Calculated properties

With r²SCAN, we obtain for LaCuAs2 (P4/nmm) a D_calc of 7.00 g cm⁻³, an E_hull (compound itself excluded from the hull) of 7 meV atom⁻¹, an atomization energy per atom of 4.38 eV per atom and a N(E_F) of 0.24 per eV per atom.
With r²SCAN, we obtain for delafossite CuN2Ta (R-3m, No. 166) a calculated minimum direct band gap of 0.99 eV.
With r²SCAN, we obtain for As2Cu2Np (P-3m1, No. 164) (remark: the magnetic order is undecided) a magnetization M of 0.70 μ_B/atom.
With r²SCAN, we obtain for CaS2Se2SiSr (Pnma, No. 62) a mean atomic volume of 28.4 Å³ per atom.
Calculations on 3C-SiC:NV⁻ (3% C-13, 0.58% Si-29) at an applied strain of (+1.2, +1.2, 0)% with r2SCAN with broken-symmetry determinants yield a singlet energy relative to the triplet of 0.19 eV.
With r²SCAN, we obtain for AcMo2O8Rb (I4/m, No. 87) a D_calc of 5.06 g cm⁻³, an E_hull (compound itself excluded from the hull) of 23 meV atom⁻¹ and an atomization energy per atom of 5.80 eV per atom.
Calculations on Ba2H6Mg (P-3m1, No. 164) with r²SCAN yield a formation energy from the elements of -0.57 eV per atom.
Experimentally, Cd3Zr (P4/mmm) has a volume of 20.99 Å³/atom (diffraction). Calculations on Cd3Zr (Pm-3m, No. 221) with GGA-PBE yield a mean atomic volume of 21.6 Å³ per atom.